* MgIrZn2O6 in R3: MACE-MPA-0 (machine-learned potential) c44 42.64 GPa, Voigt-Reuss-Hill Poisson ratio ν_VRH 0.350, longitudinal wave speed cL in a polycrystal 5.422 km/s, S-wave velocity of the polycrystalline material 2.601 km/s, Debye temperature ΘD from the average sound velocity 392.7 K
* uranium diantimonide in P4/nmm, +1% uniaxial strain along [110]: DFT-r2SCAN calculated band gap 0.00 eV; vs measured: unstrained USb2 (P4/nmm): band gap 0 eV (a metal, no gap)
* Pu2Pt2In in P4/mbm: DFT-PBEsol (remark: not the ground state) net spin moment 2.03 μB/atom
* Al2In4N3As3 in Amm2: r2SCAN+D3(BJ) DOS within ~0.4 eV of EF 0.111 states/eV per atom
* Mn2Fe3Co2Pt in C2/m: PET-OMat-S (machine-learned potential) volume per atom 12.6 Å^3/atom
* ordered Ir2Te1.25S1.75 in P1, +2.4% biaxial strain in the (001) plane: M11-L median photon energy hν for optical transitions 3.502 eV
* ordered Hg0.2Mg0.4Zn0.4Se0.2Te0.8 in Cm, +2% biaxial strain in the (010) plane: DFT-r2SCAN lattice constant a 36.84 Å, b-axis lattice constant 4.349 Å, c 7.838 Å, ρ 5.138 g/cm^3, average nearest-neighbor distance ⟨dNN⟩ 2.677 Å, shortest bond length from Mg to its first coordination sphere 2.585 Å
* ScTaBi in I4/mmm: DFT-r2SCAN formation energy per atom -0.30 eV/atom
* CrP2Se6 in R3, +3% biaxial strain in the (0001) plane: DFT (LDA) net spin moment 0.22 μB/atom
* fluorite neptunium(IV) oxide: r2SCAN-L volume per atom 13.4 Å^3/atom; vs measured: volume 13.37 Å³/atom (diffraction)
* SrMg2Nb2O8 in R3m: DFT-r2SCAN me* 0.57 m0
* AgInSe2 in R-3m, +2.4% shear strain between [0001] and [11-20]: DFT-r2SCAN average nearest-neighbor distance ⟨dNN⟩ 2.764 Å, shortest bond length from In to its first coordination sphere 2.762 Å, first-shell In bond distance (max.) 2.832 Å
* Sc3Ru2Pt in P4/mmm: WC DOS within ~0.2 eV of EF 0.443 states/eV per atom
* Ca2HfS4 in Pbam: mBEEF me* 0.64 m0
* TaMoC2 in P-6m2, +4.5% shear strain between [0001] and [11-20]: LAK calculated band gap 0.00 eV
* Co3Pt4Cu in P4/mmm: DFT-HSE06 volume per atom 14.1 Å^3/atom
* Cd5ZnSe5Te in Pmm2: DFT (LDA) formation energy per atom -0.47 eV/atom
* UCuP2 in P4/nmm: OFR2 calculated band gap 0.00 eV
* In3GaNPAs2 in Cm: PET-OMAD-S+D3(BJ) (machine-learned potential) formation energy per atom -0.10 eV/atom
* C4Cl3CoO4Si in R3, +1.5% uniaxial strain along [11-20]: TASK calculated lowest direct bandgap 4.568 eV
* Rb3AuGe4 in Pmmn: DFT (LDA) (remark: doubtful) mh* (harmonic average over directions) 0.367 m0
* Cr4VN3 in P6_3/mmc: PET-OMat-S (machine-learned potential) lowest Γ-point phonon frequency excluding acoustic modes (imaginary reported as negative) -105.2 cm^-1
* Mg3Hg3S2Te4 in P3m1: DFT-r2SCAN formation energy per atom -0.67 eV/atom
* PbBiAsSe5 in P-1: DFT (LDA) (remark: doubtful: it includes the strain energy of another functional's geometry) formation energy per atom -0.13 eV/atom